compound & space group & method & remark & result & lab value \\
\hline
MnHfGe & Pnma & r2SCAN & - & largest local moment 3.31 Bohr magnetons; magnetisation μ$_{0M}$ 0.00 T; absolute DOS spin polarization at E$_F$ 0.00 %; energy of the lowest non-ferromagnetic order relative to the ferromagnetic state -34 meV per magnetic atom & - \\
V$_3$CrZn$_4$Mg$_{24}$O$_{32}$ & I4/mmm & r2SCANh & the magnetic order is undecided & largest local moment 3.14 Bohr magnetons; magnetisation μ$_{0M}$ 0.02 T; energy of the lowest non-ferromagnetic order relative to the ferromagnetic state -57 meV per magnetic atom & - \\
Ca$_{15}$KSb$_8$ & P4mm & r2SCAN+rVV10 & - & largest local moment 0.09 Bohr magnetons; magnetisation μ$_{0M}$ 0.02 T; absolute DOS spin polarization at E$_F$ 97 %; energy of the lowest non-ferromagnetic order relative to the ferromagnetic state 32 meV per magnetic atom & - \\
Fe$_{24}$Ta$_{27}$Si & R$\bar{3}$m & r2SCAN & - & largest local moment 2.28 Bohr magnetons; magnetisation μ$_{0M}$ 0.00 T; absolute DOS spin polarization at E$_F$ 0.00 %; energy of the lowest non-ferromagnetic order relative to the ferromagnetic state -32 meV per magnetic atom & - \\
Mg$_2$Gd$_2$LiNaSi$_2$O$_8$F$_4$ & I4$_1$/acd & r2SCAN & the magnetic order is undecided & largest local moment 6.87 Bohr magnetons; magnetisation μ$_{0M}$ 0.00 T; energy of the lowest non-ferromagnetic order relative to the ferromagnetic state -0.3 meV per magnetic atom & - \\
La2Lu3YMoSb2 & Pmm2 & r2SCAN & - & largest local moment 0.24 Bohr magnetons; magnetisation μ$_{0M}$ 0.08 T; absolute DOS spin polarization at E$_F$ 9 % & - \\
Gd$_7$TaV$_7$O$_{32}$B & Cm & HSE06 & the magnetic order is undecided & largest local moment 6.90 Bohr magnetons; magnetisation μ$_{0M}$ 0.13 T; energy of the lowest non-ferromagnetic order relative to the ferromagnetic state -1 meV per magnetic atom & - \\
MnCrHfO7 & P-3 & r2SCAN+U+rVV10 & the magnetic order is undecided & largest local moment 2.61 Bohr magnetons; magnetisation μ$_{0M}$ 0.29 T; energy of the lowest non-ferromagnetic order relative to the ferromagnetic state 0.0 meV per magnetic atom & - \\
RhBa$_2$O$_4$ & I4/mmm & r2SCAN & the magnetic order is undecided & largest local moment 0.59 Bohr magnetons; magnetisation μ$_{0M}$ 0.12 T; absolute DOS spin polarization at E$_F$ 85 %; energy of the lowest non-ferromagnetic order relative to the ferromagnetic state 0.0 meV per magnetic atom & - \\
MnZnCa$_2$O$_5$ & Ima2 & SCAN & - & largest local moment 2.33 Bohr magnetons; magnetisation μ$_{0M}$ 0.00 T; energy of the lowest non-ferromagnetic order relative to the ferromagnetic state -38 meV per magnetic atom & - \\
In$_2$TiZr & I4/mmm & r2SCAN & - & largest local moment 0.87 Bohr magnetons; magnetisation μ$_{0M}$ 0.00 T; absolute DOS spin polarization at E$_F$ 0.00 %; energy of the lowest non-ferromagnetic order relative to the ferromagnetic state -36 meV per magnetic atom & - \\
WFe4Pb2 & Ibam & r2SCAN & - & largest local moment 2.92 Bohr magnetons; magnetisation μ$_{0M}$ 0.00 T; absolute DOS spin polarization at E$_F$ 0.00 %; energy of the lowest non-ferromagnetic order relative to the ferromagnetic state -38 meV per magnetic atom & - \\
Pt$_6$NiCoMn$_8$ & Ama2 & r2SCAN & the magnetic order is undecided & largest local moment 4.00 Bohr magnetons; magnetisation μ$_{0M}$ 0.01 T; absolute DOS spin polarization at E$_F$ 6 %; energy of the lowest non-ferromagnetic order relative to the ferromagnetic state -61 meV per magnetic atom & - \\
Pd$_3$CsS$_4$ & P6/mmm & r2SCAN & the magnetic order is undecided & largest local moment 0.17 Bohr magnetons; magnetisation μ$_{0M}$ 0.05 T; absolute DOS spin polarization at E$_F$ 92 %; energy of the lowest non-ferromagnetic order relative to the ferromagnetic state 2 meV per magnetic atom & - \\
Fe7Co2 & P-3m1 & r2SCAN & - & largest local moment 2.89 Bohr magnetons; magnetisation μ$_{0M}$ 2.49 T; absolute DOS spin polarization at E$_F$ 23 %; energy of the lowest non-ferromagnetic order relative to the ferromagnetic state 150 meV per magnetic atom & - \\
GdTiO3 & Pnma & r2SCAN+U & - & largest local moment 6.83 Bohr magnetons; magnetisation μ$_{0M}$ 1.18 T; energy of the lowest non-ferromagnetic order relative to the ferromagnetic state -25 meV per magnetic atom & net moment = 1.2 μB/atom (by magnetometry, on a single crystal) \\
Pd$_4$Ni$_5$ & I4/mmm & r2SCAN & - & largest local moment 0.98 Bohr magnetons; magnetisation μ$_{0M}$ 0.56 T; absolute DOS spin polarization at E$_F$ 78 %; energy of the lowest non-ferromagnetic order relative to the ferromagnetic state 63 meV per magnetic atom & - \\
Nb$_{15}$HfNi$_8$O$_{48}$ & P1 & r2SCAN+U & the magnetic order is undecided & largest local moment 1.70 Bohr magnetons; magnetisation μ$_{0M}$ 0.22 T; energy of the lowest non-ferromagnetic order relative to the ferromagnetic state 0.0 meV per magnetic atom & - \\
W$_{10}$V$_2$N$_{13}$ & I4/mmm & r2SCAN & - & largest local moment 0.72 Bohr magnetons; magnetisation μ$_{0M}$ 0.00 T; absolute DOS spin polarization at E$_F$ 0.00 %; energy of the lowest non-ferromagnetic order relative to the ferromagnetic state -13 meV per magnetic atom & - \\
ThCo$_2$NaN$_2$ & P$\bar{4}$m2 & r2SCAN & - & largest local moment 1.42 Bohr magnetons; magnetisation μ$_{0M}$ 0.00 T; absolute DOS spin polarization at E$_F$ 0.00 %; energy of the lowest non-ferromagnetic order relative to the ferromagnetic state -15 meV per magnetic atom & - \\
Ga$_2$RuCo & Fm$\bar{3}$m & r2SCAN & - & largest local moment 0.88 Bohr magnetons; magnetisation μ$_{0M}$ 0.00 T; absolute DOS spin polarization at E$_F$ 0.00 %; energy of the lowest non-ferromagnetic order relative to the ferromagnetic state -29 meV per magnetic atom & - \\
orthorhombic perovskite CuNdO$_3$ & - & r2SCAN & 4f moments left out & largest local moment 0.74 Bohr magnetons; magnetisation μ$_{0M}$ 0.00 T; energy of the lowest non-ferromagnetic order relative to the ferromagnetic state -117 meV per magnetic atom & - \\
Pd$_{10}$NiBi$_5$Te$_7$ & P3m1 & r2SCAN & - & largest local moment 0.65 Bohr magnetons; magnetisation μ$_{0M}$ 0.00 T; absolute DOS spin polarization at E$_F$ 0.00 %; energy of the lowest non-ferromagnetic order relative to the ferromagnetic state -5 meV per magnetic atom & - \\
GdSi$_{23}$O$_{47}$F & P1 & r2SCAN & the magnetic order is undecided & largest local moment 6.76 Bohr magnetons; magnetisation μ$_{0M}$ 0.09 T; energy of the lowest non-ferromagnetic order relative to the ferromagnetic state 0.0 meV per magnetic atom & - \\